PrLuSe3 (#63) was studied in r2SCAN0, where its enthalpy of formation equals -2.33 eV per atom.
Within vdW-DF2, palladium thiophosphate (#164) is found to have a lattice constant a of 7.246 Å and a lattice parameter c of 7.527 Å. Measurements on Pd3P2S8 (P-3m1) find a = 6.836, c = 7.239 Å (trigonal, single crystal).
C40 tantalum disilicide (#181) was studied in PBE+D3, where its net magnetization equals 0.00 μB/atom.
Within r2SCAN+D3, AlO(OH) (Pmn21) is found to have an orientation-averaged shear modulus G of 153 GPa, a Young's modulus (isotropic average) of 357 GPa, a Poisson's ratio of a randomly oriented polycrystal of 0.169, an elastic tensor component C11 of 443 GPa, an elastic tensor component C12 of 74.3 GPa and an elastic tensor component C13 of 103 GPa. Measurements on it find a shear modulus of 145.2 GPa (single crystal, Brillouin scattering).
orthorhombic perovskite samarium scandate (using the r²SCAN-relaxed structure) was studied in CAM-B3LYP (remark: 4f levels left out), where its calculated band gap equals 9.46 eV. Experimentally, SmScO3 (Pnma) has a band gap of 5.55 eV (film, ellipsometry).
alpha-tantalum hemicarbide (#164) was studied in r2SCAN meta-GGA, where its volume equals 13.8 Å3/atom. When Ta2C (P-3m1) is measured, the volume is 13.77 Å³/atom (293 K, diffraction).
Within HSEsol, YAG (YAG) is found to have a calculated min. direct gap of 6.20 eV. Experimentally, Y3Al5O12 (Ia-3d) has a band gap of 6.5 eV (garnet, 298 K).
AlBr3 (P21/c) was studied in HSEsol (remark: it relaxed far from the starting structure), where its calculated min. direct gap equals 5.47 eV.
Within r2SCAN meta-GGA, β-PbO2 (P42/mnm) is found to have a calculated band gap of 0.00 eV. In the lab, it shows an optical gap of 1.7 eV (β).
Within MS2, skutterudite PrRu4P12 is found to have an enthalpy of formation of -0.66 eV per atom.
Within r2SCAN meta-GGA, Pb3(B3O7)(NO3) (#62) is found to have a volume of 13.6 Å3/atom. As measured, it has a volume of 13.46 Å³/atom (293 K, diffraction).
Within vdW-DF2, fluorite-type barium fluoride is found to have a volume of 21.1 Å3/atom. Experiment gives it a volume of 19.86 Å³/atom (diffraction).
Within BLYP, iridium trisilicide (#186) is found to have a net magnetization of 0.00 μB/atom.
Within r2SCAN+rVV10, alpha-potassium nitrate (#62) is found to have a static relative permittivity of 4.0. Experiment gives KNO3 (Pnma) a static permittivity of 5 (293 K).
Cs2In2(Te4O10)(TeO3)2 (#2) was studied in r2SCANh, where its enthalpy of formation equals -1.38 eV per atom.
Within PBEsol, harmonic, on the crystal relaxed again in that, AlTi4N3 (#194) (remark: without LO-TO splitting) is found to have a maximum zone-center phonon frequency (no LO-TO splitting) of 620 cm⁻¹. Experiment gives it a highest zone-centre phonon of 596 cm⁻¹ (highest Raman-active mode, E1g, Raman spectroscopy).